DFT results

CsYV2O6 [P4/mmm, No. 123]
functional: PET-OMat-S (machine-learned potential)
elastic stiffness c44: 67.89 GPa
νH: 0.290
aggregate compressional wave velocity VP: 6.854 km s⁻¹
vt (polycrystal): 3.727 km s⁻¹
Debye temperature (elastic): 536.4 K

Sc2SrSnO6 [R3, No. 146]
functional: MACE-MPA-0 (machine-learned potential)
elastic stiffness c44: 57.32 GPa
νH: 0.299
aggregate compressional wave velocity VP: 6.660 km s⁻¹
vt (polycrystal): 3.567 km s⁻¹
Debye temperature (elastic): 499.7 K

Sc2GaAlO6 [R3, No. 146]
functional: MACE-MPA-0 (machine-learned potential)
elastic stiffness c44: 83.15 GPa

Cu2Br3I [P-6m2, No. 187]
functional: SevenNet-0 (machine-learned potential)
elastic stiffness c44: 10.34 GPa
νH: 0.387

Fe6CoPd5 [P4/mmm, No. 123]
functional: EAM (force field)
elastic stiffness c44: 85.72 GPa

CdHgZnTe3 [P3m1, No. 156]
functional: DFT-PBE
remark: doubtful
elastic stiffness c44: 12.69 GPa
νH: 0.329
aggregate compressional wave velocity VP: 2.982 km s⁻¹
vt (polycrystal): 1.504 km s⁻¹
Debye temperature (elastic): 154.8 K

Hg3SSeTe [P3m1, No. 156]
functional: PBE+D3
elastic stiffness c44: 8.21 GPa
νH: 0.398
aggregate compressional wave velocity VP: 2.792 km s⁻¹
vt (polycrystal): 1.151 km s⁻¹
Debye temperature (elastic): 124.6 K

Al2NP [R3m]
functional: DFT-PBE
elastic stiffness c44: 52.98 GPa

LiMgAgSn [F-43m]
functional: optB88-vdW
elastic stiffness c44: 39.90 GPa
νH: 0.385

MnVP2 [P-3m1]
functional: PET-OMat-S (machine-learned potential)
elastic stiffness c44: 202.2 GPa
νH: 0.238
aggregate compressional wave velocity VP: 7.022 km s⁻¹
vt (polycrystal): 4.116 km s⁻¹
Debye temperature (elastic): 581.2 K

Li2BiNbO6 [R3, No. 146]
functional: PET-OMat-S (machine-learned potential)
elastic stiffness c44: 68.42 GPa
νH: 0.243
aggregate compressional wave velocity VP: 5.658 km s⁻¹
vt (polycrystal): 3.297 km s⁻¹
Debye temperature (elastic): 481.4 K

Sc4AgPb [P-6m2, No. 187]
functional: SevenNet-0 (machine-learned potential)
elastic stiffness c44: 10.07 GPa

ScAlN2 [P4/mmm]
functional: MACE-MPA-0 (machine-learned potential)
elastic stiffness c44: 177.9 GPa
νH: 0.223
aggregate compressional wave velocity VP: 10.28 km s⁻¹
vt (polycrystal): 6.135 km s⁻¹
Debye temperature (elastic): 931.0 K

CuAu-ordered InGaP2 [P-4m2]
functional: GFN1-xTB (tight binding)
elastic stiffness c44: 42.24 GPa
νH: 0.305
Vickers hardness (empirical model): 4.875 GPa
aggregate compressional wave velocity VP: 5.206 km s⁻¹
vt (polycrystal): 2.755 km s⁻¹
Debye temperature (elastic): 317.6 K

In2AlAs3 [I-4m2, No. 119]
functional: DFT-PBE
elastic stiffness c44: 37.55 GPa

NbTiCoSi2 [I-4m2, No. 119]
functional: PET-OMat-S (machine-learned potential)
elastic stiffness c44: 49.24 GPa
νH: 0.322
aggregate compressional wave velocity VP: 6.685 km s⁻¹
vt (polycrystal): 3.423 km s⁻¹
Debye temperature (elastic): 467.6 K

rock-salt lanthanum monoselenide
functional: DFT (LDA)
elastic stiffness c44: 12.78 GPa
νH: 0.329
aggregate compressional wave velocity VP: 4.342 km s⁻¹
vt (polycrystal): 2.192 km s⁻¹
Debye temperature (elastic): 244.1 K
measured: Debye temperature 231 K (calorimetric, low-temperature specific heat)

VCr5Co4 [P4/mmm, No. 123]
functional: PET-OMat-S (machine-learned potential)
elastic stiffness c44: 104.7 GPa

YSc2N3 [P4/mmm]
functional: DFT-PBEsol
remark: doubtful
elastic stiffness c44: 145.5 GPa
νH: 0.199
aggregate compressional wave velocity VP: 8.818 km s⁻¹
vt (polycrystal): 5.407 km s⁻¹
Debye temperature (elastic): 770.6 K

MnFe2Ni3 [P4/mmm]
functional: MEAM (force field)
elastic stiffness c44: 75.92 GPa

wurtzite magnesium telluride
functional: PET-OMAD-S (machine-learned potential)
elastic stiffness c44: 10.24 GPa
νH: 0.356
aggregate compressional wave velocity VP: 3.694 km s⁻¹
vt (polycrystal): 1.745 km s⁻¹
Debye temperature (elastic): 181.6 K

chalcopyrite ZnSnAs2 [I-42d]
functional: PET-OMAD-S (machine-learned potential)
elastic stiffness c44: 38.88 GPa
νH: 0.286
aggregate compressional wave velocity VP: 4.186 km s⁻¹
vt (polycrystal): 2.293 km s⁻¹
Debye temperature (elastic): 260.1 K
measured: transverse speed of sound 2.49 km/s, Debye temperature 271 K (chalcopyrite, calorimetric, 0 K value, low-temperature specific heat)

vanadium metal [Im-3m, No. 229]
functional: DFT (LDA)
elastic stiffness c44: 9.54 GPa
νH: 0.439
aggregate compressional wave velocity VP: 5.998 km s⁻¹
vt (polycrystal): 1.981 km s⁻¹
Debye temperature (elastic): 288.8 K
measured: C44 43 GPa (bcc, single crystal, 300 K, adiabatic), Poisson's ratio 0.36 (293 K), longitudinal speed of sound 6 km/s (polycrystal, 293 K), transverse speed of sound 2774 m/s (293 K), Debye temperature 390 K

HfCr3N4 [Pm-3m, No. 221]
functional: DFT-PBEsol
remark: not the ground state
elastic stiffness c44: 140.6 GPa
maximum atom-resolved spin moment: 2.567 μ_B
νH: 0.230
aggregate compressional wave velocity VP: 7.562 km s⁻¹
vt (polycrystal): 4.480 km s⁻¹
Debye temperature (elastic): 696.4 K

MnNi2 [I4/mmm]
functional: MEAM (force field)
remark: not the ground state
elastic stiffness c44: 86.71 GPa

Ga3AsSb2 [I-4m2, No. 119]
functional: MACE-MPA-0 (machine-learned potential)
elastic stiffness c44: 38.07 GPa

In2SeS [P-6m2, No. 187]
functional: PET-OMAD-S+D3(BJ) (machine-learned potential)
elastic stiffness c44: 13.36 GPa
νH: 0.294

cubic lanthanum dihydride
functional: DFT-PBEsol
elastic stiffness c44: 47.84 GPa
νH: 0.290
aggregate compressional wave velocity VP: 4.544 km s⁻¹
vt (polycrystal): 2.470 km s⁻¹
Debye temperature (elastic): 335.9 K
measured: Debye temperature 243 K

KNa4AuSb2 [R-3m]
functional: SevenNet-0+D3(BJ) (machine-learned potential)
elastic stiffness c44: 3.76 GPa
νH: 0.381
aggregate compressional wave velocity VP: 2.658 km s⁻¹
vt (polycrystal): 1.165 km s⁻¹
Debye temperature (elastic): 129.7 K

InSbSe2Te [R3m]
functional: PET-MAD-S 1.6+D3(BJ) (machine-learned potential)
elastic stiffness c44: 12.91 GPa
νH: 0.305

In2GaNAs2 [P3m1, No. 156]
functional: MACE-MPA-0 (machine-learned potential)
elastic stiffness c44: 21.08 GPa

SnSi4C5 [R3m, No. 160]
functional: PET-OMAD-S+D3(BJ) (machine-learned potential)
elastic stiffness c44: 115.0 GPa
νH: 0.207
Vickers hardness (empirical model): 21.80 GPa
aggregate compressional wave velocity VP: 9.514 km s⁻¹
vt (polycrystal): 5.783 km s⁻¹
Debye temperature (elastic): 850.3 K